First-principles data

We ran r2SCAN meta-GGA on Fe2Pt3Co [C2/m, #12] and found that its density is 15.16 g/cm³, its mean distance to the nearest neighbour is 2.641 Å, its lattice constant a is 8.361 Å, its lattice constant b is 3.861 Å, its lattice constant c is 5.334 Å and its β of the conventional cell is 106.0 °.

We ran HSE06 hybrid DFT on CdPb3SSeTe2 [Cm, #8] and found that its calculated smallest direct gap is 1.321 eV and its hole mass (harmonic mean over directions) is 0.150 m_e.

We ran v2-sregTM on Hf2TaSe4Te2 [P3m1, #156] (-0.5% uniaxial strain along [1-100]) and found that its density of states within about 0.2 eV of the Fermi level is 0.374 states/eV per atom.

We ran AM05+U on Be3Cd3Se2Te4 [P3m1, #156] and found that its electron effective mass is 0.14 m_e.

We ran PET-OMat-S (machine-learned potential) on Cd3SnS4 [I-42m, #121] and found that its formation energy is -0.51 eV/atom.

We ran PET-MAD-S 1.6 (machine-learned potential) on AgInSe2O8 [C2/m, #12] and found that its bulk modulus is 32 GPa.

When MgNa2SnSSe3 [Cm, #8] is calculated with PET-OMat-S (machine-learned potential), the shear modulus (Hill average) is 8.19 GPa, the Young's modulus (Hill average) is 22.46 GPa, the Poisson's ratio (Hill average) is 0.372, the longitudinal speed of sound in a polycrystal is 3.543 km/s, the transverse speed of sound in a polycrystal is 1.600 km/s and the elastic Debye temperature is 173.4 K.

When Cs2HgSe [Fm-3m, #225] is calculated with mBEEF, the volume is 43.2 Å³/atom.

We ran DD-r2SCANH on Li3NbS4 [P-43m, #215] and found that its calculated band gap is 5.33 eV.

When Nb6IrPd [I4/mmm] is calculated with HSE12s, the density of states within about 0.2 eV of the Fermi level is 0.877 states/eV per atom.

In the lab, unstrained InP (F-43m) shows a volume of 25.03 Å³/atom (diffraction). When wurtzite indium(III) phosphide [P63mc, #186] (-2.4% uniaxial strain along [11-20]) is calculated with Vashishta (force field), the volume is 25.5 Å³/atom.

We ran HSE06 hybrid DFT on Ti6O [P-31m, #162] (+1.2% uniaxial strain along [0001]) and found that its density of states within about 0.2 eV of the Fermi level is 0.461 states/eV per atom, its energy relative to the unstrained cell is 1.830 meV/atom and its uniaxial stress, positive in tension is 3.312 GPa.

We ran SevenNet-l3i5 (machine-learned potential) on Y6TeO12 [R-3, #148] and found that its volume is 14.0 Å³/atom.

When Ba2LuPO6 [Fm-3m, #225] is calculated with HISS+SOC, the volume is 12.4 Å³/atom.

We ran DFT (PBEsol) on LiNb3O8 (lithium triniobate) [C2/c, #15] and found that its transverse speed of sound in a polycrystal is 3.349 km/s and its elastic Debye temperature is 492.8 K.

When Li2SnO3 (lithium stannate) [Cmmm, #65] (+2.4% uniaxial strain along [100], other dimensions held) is calculated with DFT-LDA, the energy relative to the unstrained cell is 5.051 meV/atom and the uniaxial stress, positive in tension is 6.230 GPa.

When Sc2NiP [Amm2, #38] is calculated with PET-OMat-S (machine-learned potential), the bulk modulus is 108 GPa.

We ran DFT (PBEsol) on half-Heusler ZnNiSb and found that its formation energy is -0.24 eV/atom.

We ran MACE-MPA-0 (machine-learned potential) on CrW3Cu4Al4 [I4mm, #107] and found that its volume is 14.0 Å³/atom.

We ran SevenNet-0 (machine-learned potential) on Gd5YAg4Al2 [I4/mmm, #139] and found that its shear modulus (Hill average) is 15.57 GPa, its Young's modulus (Hill average) is 43.02 GPa, its highest zone-centre vibration of the computed cell is 206.5 cm⁻¹, its energy of mixing from Y3Ag2Al and Gd3Ag2Al in the P4/mmm structure is 0.006 meV/atom, its Poisson's ratio (Hill average) is 0.381 and its longitudinal speed of sound in a polycrystal is 3.267 km/s.

We ran r2SCAN meta-GGA on Sr2ThLi2S5 [C2/m, #12] (remark: doubtful) and found that its hole mass (harmonic mean over directions) is 0.742 m_e.

When Ir2Pd3 [C2/m, #12] is calculated with r2SCAN meta-GGA, the volume is 14.6 Å³/atom.

When MnPtBr6 [R-3] is calculated with HSE06 hybrid DFT, the magnetic moment is 0.00 μB/atom.

When AgPSe [Pnma, #62] is calculated with PET-OMAD-S (machine-learned potential), the volume is 22.0 Å³/atom.